rock-salt barium telluride [No. 225]
functional: DFT (LDA)
static dielectric constant: 13

Ni6InAs [No. 123], +2.4% biaxial strain in the (100) plane
functional: DFT (PBE)
energy relative to the unstrained cell: 7.113 meV/atom
mean in-plane stress, positive in tension: 3.737 GPa

Si2CGe [R3m], +1.6% biaxial strain in the (0001) plane
functional: GFN1-xTB (tight binding)
density of states within about 0.2 eV of the Fermi level: 0.086 states/eV per atom
energy relative to the unstrained cell: 4.902 meV/atom
mean in-plane stress, positive in tension: 2.971 GPa

TaAlCSi [No. 160]
functional: PET-OMat-S (machine-learned potential)
volume: 13 Å³/atom

graphite (C) [P63/mmc]
functional: optB88-vdW
remark: without LO-TO splitting
highest zone-center phonon frequency: 1575 cm-1
measured: highest zone-centre phonon = 1587 cm⁻¹ (graphite, single crystal, E1u mode, infrared-active)

ordered Sc0.25Ga0.25Al0.5N [No. 156]
functional: DFT (r2SCAN)
mean electron effective mass: 0.92 m_e

C15 ScAl2 [Fd-3m], +1.5% uniaxial strain along [111], other dimensions held
functional: DFT (r2SCAN)
calculated band gap: 0.0 eV
measured: unstrained ScAl2 (C15 (Cu2Mg type), Fd-3m): band gap = 0 eV (a metal, no gap)

ZrSn3Se8 [No. 166], on the lattice of ZrSn3S8
functional: PET-OMAD-S (machine-learned potential)
bulk modulus: 56 GPa

ordered MgGe0.5Si0.5N2 [No. 7], +2.25% uniaxial strain along [100], other dimensions held
functional: revPBE+D3(BJ)
calculated smallest direct gap: 3.834 eV

CrAl5 [No. 182], +1.5% biaxial strain in the (0001) plane
functional: DFT (PBE)
density of states within about 0.4 eV of the Fermi level: 0.333 states/eV per atom
energy relative to the unstrained cell: 4.749 meV/atom
mean in-plane stress, positive in tension: 3.391 GPa

ordered ZnSe0.5Te0.5 [No. 160]
functional: GW (G0W0 from PBE)
calculated smallest direct gap: 1.275 eV
measured: ZnSe0.5Te0.5 (alloy, F-43m): band gap = 2.3 eV

NbTiN2 [No. 123], on the lattice of HfTiN2
functional: MACE-MPA-0 (machine-learned potential)
bulk modulus: 222 GPa

Nb2MoSi6 [No. 21], -2.25% biaxial strain in the (001) plane, other dimensions held
functional: MACE-MPA-0 (machine-learned potential)
energy relative to the unstrained cell: 23.60 meV/atom
mean in-plane stress, positive in tension: -12.69 GPa

Sc2InGaN4 [P4/mmm]
functional: DFT (PBEsol)
volume: 11 Å³/atom

strontium oxide [No. 129]
functional: r2SCAN+rVV10
calculated smallest direct gap: 4.202 eV
measured: SrO (NaCl structure, Fm-3m): smallest direct gap = 5.79 eV (2 K, at X)

NaBiF2Br2 [No. 99], +1% biaxial strain in the (001) plane
functional: DFT (PBEsol)
lowest optical phonon at the zone centre (negative if imaginary): 31.87 cm⁻¹

SnSi2O6 [C2]
functional: DFT (r2SCAN)
remark: doubtful: it includes the strain energy of another functional's geometry
formation energy: -2.5 eV/atom

ordered Mg0.5Zn0.5O [No. 156], -1% biaxial strain in the (10-10) plane
functional: r2SCAN+D4
calculated band gap: 3.1 eV
measured: Mg0.5Zn0.5O (alloy): band gap = 4.5 eV (film)

ordered Ta0.5Nb0.5Fe2In [No. 166], +2.4% biaxial strain in the (0001) plane
functional: PBE+SOC
remark: doubtful
density of states within about 0.2 eV of the Fermi level: 0.223 states/eV per atom

magnesium telluride [No. 225]
functional: GW (G0W0 from PBE)
calculated smallest direct gap: 3.183 eV
measured: MgTe (F-43m): band gap = 3.6 eV

Zn6SSe5 [R3]
functional: SevenNet-l3i5 (machine-learned potential)
elastic constant C44: 18.80 GPa
Poisson's ratio (Hill average): 0.331
longitudinal speed of sound in a polycrystal: 4.267 km/s
transverse speed of sound in a polycrystal: 2.143 km/s
elastic Debye temperature: 251.2 K

ordered Cd0.5Zn0.5Ge2O5 [No. 38], -0.8% biaxial strain in the (001) plane
functional: DFT (r2SCAN)
remark: doubtful
hole mass (harmonic mean over directions): 1.291 m_e

GdAlPb [Cmcm]
functional: PBE+U
lattice constant a: 4.827 Å
lattice constant b: 8.556 Å
lattice constant c: 15.02 Å

Sn2PbSeTe2 [No. 164]
functional: DFT (PBE)
density: 6.756 g/cm³
mean distance to the nearest neighbour: 3.141 Å
lattice constant a: 4.485 Å
lattice constant c: 10.99 Å
mean distance from the Pb site to its 6 nearest neighbours: 3.264 Å

Ga6N5P [No. 8]
functional: DFT (PBEsol)
lattice constant a: 17.18 Å
lattice constant b: 3.280 Å
lattice constant c: 5.371 Å
density: 5.701 g/cm³
mean distance to the nearest neighbour: 1.977 Å
β of the conventional cell: 90.32 °

ordered Zr0.5Ti0.5O2 [No. 8], +1% biaxial strain in the (001) plane
functional: DFT (LDA)
mean electron effective mass: 1.28 m_e

CsKAgAuCl6 [No. 216]
functional: DFT (r2SCAN)
density: 4.297 g/cm³
mean distance to the nearest neighbour: 2.749 Å
lattice constant a: 10.21 Å
mean distance from the Au site to its 6 nearest neighbours: 2.527 Å

LiSn2As2 [No. 166]
functional: PET-MAD-S 1.6 (machine-learned potential)
lowest optical phonon at the zone centre (negative if imaginary): 36.45 cm⁻¹

GaAlP2 [P-4m2], +2.4% biaxial strain in the (110) plane, other dimensions held
functional: DFT (PBEsol)
mean distance to the nearest neighbour: 2.399 Å
shortest distance from Al to its first shell of neighbours: 2.401 Å
longest distance from Al to its first shell of neighbours: 2.401 Å

Ba2CeMoO6 [No. 123]
functional: DFT (PBEsol)
volume: 15 Å³/atom

MnFe2Ga [I4/mmm], +0.75% biaxial strain in the (001) plane
functional: DFT (PBEsol)
net magnetic moment: 0.0 μB/atom

SrCaMn2O6 [Fm-3m], on the lattice of SrCaTi2O6
functional: DFT (PBEsol)
net magnetic moment: 0.6 μB/atom